Calculated properties

rock-salt hafnium carbide in Fm-3m (P = 8 GPa) was studied in GGA-PBEsol, where its V/N equals 11.9 A^3/atom.
Within r²SCAN, zinc-blende beryllium sulfide in F-43m (P = 3 GPa) is found to have a computed minimum vertical band gap of 6.264 eV.
Within r²SCAN, zinc-blende ZnS (uniaxial [110] strain of -1%) is found to have an electron effective mass m* of 0.20 m_0. When unstrained ZnS (cubic, F-43m) is measured, the electron mass is 0.34 m_e.
Within GGA-PBEsol, HfVMoC2 in R3m is found to have a softest optical mode frequency at q = 0 (negative if unstable) of 115.8 cm^-1, an ab-plane electron-phonon resistivity at 300 K of 21.70 uOhm cm, a ρc (phonon-limited, 300 K) of 23.47 uOhm cm, a λe-ph of 0.324 and an electronic mean free path ℓ at 300 K of 8.086 nm.
Cu3In2GaO6 in C2/m was studied in PET-OMAD-S (machine-learned potential), where its G_Hill equals 45.56 GPa, its VRH Young's modulus equals 123.4 GPa, its max. Γ phonon freq. (computed cell) equals 668.0 cm^-1, its E_mix (ref. CuGaO2 and CuInO2, both R-3m) equals 11.51 meV per atom, its νH equals 0.355 and its longitudinal acoustic velocity (polycrystalline average) equals 5.623 km/s.
Within rev-vdW-DF2, tungsten ditelluride (WTe2) in R3m is found to have a computed E_gap of 0.82 eV. Measurements on WTe2 (1T', 6-layer polytype) find a band gap of 0.06 eV (quantum spin Hall monolayer on bilayer graphene/6H-SiC, ARPES).
VMoCSi in P3m1 was studied in r²SCAN, where its V/N equals 11.9 A^3/atom.
Ta2WCu in P4/mmm was studied in r²SCAN, where its computed E_gap equals 0.00 eV.
epsilon-tantalum nitride in P-62m was studied in MS2, where its DOS near EF (about ±0.2 eV) equals 0.091 states/eV per atom.
Within GGA-PBEsol, TiSiC2 in P-4m2 (remark: without LO-TO splitting) is found to have a highest-frequency Γ mode without LO–TO splitting of 807 cm^-1.
ordered Al0.5Ga0.5P in P-4m2 was studied in GGA-PBEsol, where its G_Hill equals 49.19 GPa, its VRH Young's modulus equals 123.9 GPa, its C11 equals 160.8 GPa, its C12 equals 33.43 GPa and its C13 equals 63.12 GPa.
cubic boron arsenide in F-43m (+3% equibiaxial strain in (001)) was studied in GGA-PBEsol, where its ρ equals 4.992 g/cm^3, its mean nearest-neighbor separation equals 2.101 Å, its shortest B nearest-neighbour distance equals 2.101 Å, its longest B bond length in the first coordination shell equals 2.101 Å and its εzz (z normal to the (001) plane) equals -1.592 %. Experimentally, unstrained BAs (zincblende, F-43m) has a density of 5.22 g/cm³ (300 K).
Within LAK, rock-salt magnesium oxide is found to have a V/N of 9.3 A^3/atom. In the lab, MgO (Fm-3m) shows a volume of 9.33 Å³/atom (diffraction).
Within PET-MAD-S 1.6 (machine-learned potential), HfWC in P3m1 is found to have a C44 of 85.34 GPa, a νH of 0.295, a longitudinal acoustic velocity (polycrystalline average) of 5.048 km/s, a polycrystalline shear wave velocity of 2.722 km/s and a θD from elastic constants of 376.8 K.
Within MACE-MPA-0 (machine-learned potential), WHfSi in I4mm is found to have an enthalpy of formation of -0.26 eV per atom.
Within GGA-PBEsol, TaAl in P4/mmm is found to have an enthalpy of formation of -0.22 eV per atom. Experimentally, TaAl (phase not stated) has a formation enthalpy of -19.2 kcal/mol (298 K).
Within GGA-PBEsol, ordered ZnSe0.5Te0.5 in P-4m2 (P = 4 GPa) is found to have a relative volume change of -5.924 %.
matlockite-type PbFBr was studied in GGA-PBEsol, where its G_Hill equals 18.84 GPa, its VRH Young's modulus equals 49.88 GPa, its C11 equals 80.38 GPa, its C12 equals 43.71 GPa and its C13 equals 38.82 GPa.
Within MACE-MPA-0 (machine-learned potential), TiMoN in I4_1md is found to have a softest optical mode frequency at q = 0 (negative if unstable) of 125.7 cm^-1.
B1 calcium selenide was studied in r2SCAN+rVV10, where its computed minimum vertical band gap equals 3.413 eV. In the lab, CaSe (Fm-3m) shows a smallest direct gap of 4.9 eV.
Within HSE06@PBE, ordered CdS0.5Se0.5 in P-4m2 (-0.8% equibiaxial strain in (001)) is found to have a computed E_gap of 1.62 eV.
rock-salt titanium carbide in Fm-3m was studied in GGA-PBEsol, where its enthalpy of formation equals -0.93 eV per atom. Experimentally, it has a formation enthalpy of -185 kJ/mol (NaCl type, 298 K).
PtAg2 in P-3m1 was studied in GGA-PBEsol, where its ab-plane electron-phonon resistivity at 300 K equals 2.946 uOhm cm, its ρc (phonon-limited, 300 K) equals 3.783 uOhm cm, its λe-ph equals 0.159 and its electronic mean free path ℓ at 300 K equals 36.28 nm.
MgHgSe2 in P3m1 was studied in GGA-PBEsol, where its softest optical mode frequency at q = 0 (negative if unstable) equals 31.43 cm^-1, its directionally averaged lattice thermal conductivity κL at 300 K equals 2.069 W/(m K), its κph(300 K) perpendicular to the c axis equals 2.378 W/(m K), its κL along the c axis at 300 K equals 1.451 W/(m K) and its average lattice thermal conductivity of the isotopically pure crystal at 300 K equals 2.093 W/(m K).